- Gd2NiAsP (space group P63/mmc, #194): PBE+U maximum spin magnetic moment on a single atom 6.900 μ_B
- MnFeNiAl (space group F-43m, #216): revPBE maximum spin magnetic moment on a single atom 2.682 μ_B
- AlNbBi2Cl2 (space group P2/m, #10): rev-vdW-DF2 V/N 26.1 Å³ per atom
- Pb2FeNbO6 (space group Pmm2, #25), (010)-layered antiferromagnetic order: DFT (PBEsol) maximum spin magnetic moment on a single atom 3.187 μ_B, ΔE relative to the FM-initialized calculation 0.83 meV per Fe atom [observed: PbFe0.5Nb0.5O3 (alloy, rhombohedral perovskite, R3): ordered moment 2.55 μB (polycrystal, for Fe, 4.2 K, neutron diffraction)]
- ordered GaTe0.5Se0.5 (space group P-6m2, #187), under 3 GPa pressure: GW (G₀W₀@PBE) (remark: doubtful: the step to a band edge, which was taken from another method's bands, may not hold here) theoretical bandgap energy 0.60 eV [observed: GaTe0.5Se0.5 (alloy, monoclinic, C2/m): band gap 1.8 eV (nanostructure, photoluminescence)]
- ZrN (space group P63/mmc, #194): DFT (PBEsol) lowest optical-branch frequency at the BZ center (negative for an imaginary mode) 189.6 1/cm
- SiO2 (space group P6222), +2% biaxial strain in the (11-20) plane, other dimensions held: PET-MAD-S 1.6 (machine-learned potential) energy difference ΔE with respect to the unstrained lattice 10.32 meV atom⁻¹, mean in-plane stress (negative in compression) 5.871 GPa
- SnHgSeTe, sheet, +1.5% biaxial strain in its plane: DFT-LDA (remark: doubtful) E_vac − E_CBM 4.59 eV
- ordered MoS1.5Se0.5 (space group P3m1, #156), -1.5% biaxial strain parallel to (0001): PET-OMAD-S+D3(BJ) (machine-learned potential) V/N 16.4 Å³ per atom
- Ac2ZnGe (space group Fm-3m, #225): DFT (PBEsol) second-order elastic constant C44 26.81 GPa, VRH Poisson's ratio 0.312, longitudinal sound speed in the polycrystalline material 3.055 km s⁻¹, isotropic aggregate VS 1.596 km s⁻¹, Debye temperature from elastic constants 174.8 K
- SnZnO2 (space group P4mm): PBE+D3(BJ) (remark: doubtful) conduction-band effective mass 0.32 m_0
- Ge2SSe, sheet, +4% biaxial strain in its plane: HSEsol E_vac − E_CBM 3.50 eV
- KFeTe2 (space group C2/c, #15), +3% (010) biaxial strain, out-of-plane dimension fixed: DFT (PBE) maximum spin magnetic moment on a single atom 2.980 μ_B, energy difference ΔE with respect to the unstrained lattice 7.024 meV atom⁻¹, mean in-plane stress (negative in compression) 1.023 GPa
- Pd: r2SCAN meta-GGA bulk modulus 185 GPa [observed: bulk modulus 182 GPa (293 K)]
- K3GaO3 (space group C2/m, #12): DFT (PBEsol) unit-cell edge length a 7.082 Å, lattice parameter b 11.05 Å, lattice parameter c 6.452 Å, D_calc 3.159 g/cm³, average nearest-neighbor distance 2.191 Å, conventional unit-cell parameter β 101.8 degrees
- K2InBiI6 (space group Fm-3m, #225): AM05 V/N 49.4 Å³ per atom
- ordered Hf0.5Zr0.25Ti0.25N (space group Cm, #8), -1.5% biaxial strain parallel to (010): PET-OMAD-S (machine-learned potential) energy difference ΔE with respect to the unstrained lattice 7.254 meV atom⁻¹, mean in-plane stress (negative in compression) -7.277 GPa
- ordered CuGa0.5In0.5O2 (space group P-3m1, #164): MACE-MPA-0 (machine-learned potential) V/N 12.9 Å³ per atom
- KLaRuO4 (space group I4mm, #107): r2SCAN meta-GGA V/N 13.5 Å³ per atom
- GeC (space group P63mc), on the lattice of SiC: HSE06@PBE theoretical bandgap energy 3.18 eV
- LuSiGeNbO8 (space group I-4m2, #119): MACE-MPA-0 (machine-learned potential) (remark: without LO-TO splitting) highest Γ-point phonon frequency 984 1/cm
- BaCd2P2 (space group P-3m1), -0.8% biaxial strain in the (0001) plane: DFT-LDA V/N 23.7 Å³ per atom
- ordered Sc0.5Ga0.25Al0.25N (space group Imm2, #44), ε_[010] = +1.5%, uniaxial: PBE0 theoretical Eg^dir 2.590 eV
- In4PSb3 (space group P3m1), +1.6% biaxial strain in the (0001) plane: r2SCAN meta-GGA density of states N(E) averaged over approximately EF ± 0.2 eV 0.039 states/eV per atom